Calculated properties

compound  space group  case  measured  theory  remark  result
Zn₅S₃Te₂  R3m  -2% uniaxial strain along [11-20]  -  DFT (PBEsol)  -  average volume per atom 22.3 Å³ per atom
CoPdNiSi₆  Imm2  -  -  r2SCAN meta-GGA  -  E_form -0.33 eV per atom
lead(II) zirconate  I4/mcm  -  PbZrO3 (Pbam): volume = 14.27 Å³/atom (100 K, diffraction)  DFT (PBE)  -  average volume per atom 14.4 Å³ per atom
AgGaSeS  I2₁2₁2₁  -  AgGaSeS (alloy, I-42d): band gap = 2.33 eV (nanostructure, UV-vis absorption edge extrapolation)  PBE0@PBE  -  calculated direct gap E_g,dir 2.507 eV
Ti₂VS₂Se₄  P3m1  -0.75% uniaxial strain along [1-100]  -  PBE+D3(BJ)  -  average transverse strain 0.168 %
BaMoP2O8  C2/m  +2% uniaxial strain along [001]  -  HSE06 hybrid DFT  -  magnetic moment per atom 0.17 μB/atom
CuAl₅  P-3m1  -3% uniaxial strain along [0001]  -  DFT-LDA  -  electronic density of states near the Fermi level (within about 0.4 eV) 0.353 states/eV per atom
cesium cadmium trichloride  Pm-3m  on the lattice of CsCdBr3  -  r2SCAN meta-GGA  -  mean distance to the closest neighbouring atom 3.004 Å; average of the 2 shortest interatomic distances from the Cl site 2.775 Å
TaNbN2  Imm2  +2% uniaxial strain along [001]  -  DFT (PBE)  -  average volume per atom 11.0 Å³ per atom
antiperovskite Fe3RhN  Pm-3m  -0.5% biaxial strain in the (001) plane  -  HSEsol  -  maximum spin magnetic moment on a single atom 3.115 μ_B
RuPtNi₂Ge₄  Pm  -  -  r2SCAN meta-GGA  -  calculated bandgap 0.00 eV
BaZn₄Si₃  P4/mmm  -  -  r2SCAN+rVV10  -  lowest zone-centre optic mode frequency (negative when imaginary) 56.32 cm^-1
Re4S3Se3Te2  P3m1  on the lattice of W4S3Se3Te2  -  rev-vdW-DF2  -  magnetic moment per atom 0.04 μB/atom
stannic selenide  -  2D form  -  HSE06 hybrid DFT  -  calculated direct gap E_g,dir 1.843 eV
Nd₂VCrO₆  P4/mmm  -  -  DFT (PBE)  -  a-axis lattice constant 3.871 Å; unit-cell edge length c 7.691 Å; ρ 7.024 g/cm³; mean distance to the closest neighbouring atom 2.080 Å; minimum first-shell distance around Nd 2.694 Å; longest Nd bond length in the first coordination shell 2.763 Å
TaO2F  P4/mmm  -  TaO2F (perovskite-type with empty A site, Pm-3m): band gap = 4.1 eV (powder, diffuse reflectance)  GW (G0W0 from PBE)  -  calculated direct gap E_g,dir 3.973 eV
Al₄Ga₃P₅As₂  R3m  -  -  r2SCAN meta-GGA  doubtful: it includes the strain energy of another functional's geometry  E_form -0.62 eV per atom
MnNi  R-3m  -  MnNi (L1_0, P4/mmm): band gap = 0 eV (a metal, no gap)  WC  not the ground state; doubtful  calculated bandgap 0.00 eV
Cs₂GeSe₃  C2/m  -  -  DFT (PBEsol)  -  CBM effective mass 1.35 m_e
TaNbMo2  C2/m  -  -  DFT (PBEsol)  -  electronic density of states near the Fermi level (within about 0.2 eV) 0.652 states/eV per atom; mean magnitude of the group velocity on the Fermi surface 6.682 10⁵ m/s; orientationally averaged unscreened plasma frequency 8.019 eV; ⟨ρλ⟩ (orientational average) 6.609 10⁻¹⁶ Ω m²
Zn4S3Te  Cm  at 8 GPa  -  DFT (PBE)  -  calculated direct gap E_g,dir 1.065 eV
TlAlCO  P6₃mc  -  -  DFT (PBEsol)  -  E_form -0.19 eV per atom
zirconium disulphide  -  2D form, +1.5% biaxial strain in its plane  -  r2SCAN meta-GGA  -  strain energy 5.040 meV atom⁻¹; avg. in-plane σ_2D (tension > 0) 1.381 N/m
KNaGa₂Te₄  I422  +2% uniaxial strain along [110]  -  DFT (PBE)  -  calculated direct gap E_g,dir 0.591 eV
Y2O2Se  P-3m1  +2% uniaxial strain along [0001]  -  DFT (PBEsol)  -  average volume per atom 17.0 Å³ per atom
rhombohedral BiAlO₃  R3c  at 2.5 GPa  -  DFT-LDA  -  calculated bandgap 2.81 eV
Mo₂S₃Se  P3m1  +1.2% uniaxial strain along [1-100]  -  PBE+D3(BJ)  -  average transverse strain -0.214 %
CdZnTe2  P3m1  -  -  bond-order (force field)  -  average volume per atom 30.7 Å³ per atom
Y₂AuO₄  I4/mmm  -  -  DFT (PBEsol)  -  calculated bandgap 0.00 eV
Al₂NP  P3m1  -  -  r2SCAN meta-GGA  -  lowest zone-centre optic mode frequency (negative when imaginary) 160.5 cm^-1
PbNi₃S₄  Pmmm  -  -  PET-OMat-S (machine-learned potential)  -  average volume per atom 19.2 Å³ per atom
bcc elemental iron  Im-3m  -  volume = 11.78 Å³/atom (diffraction)  DFT (PBE)  -  average volume per atom 11.5 Å³ per atom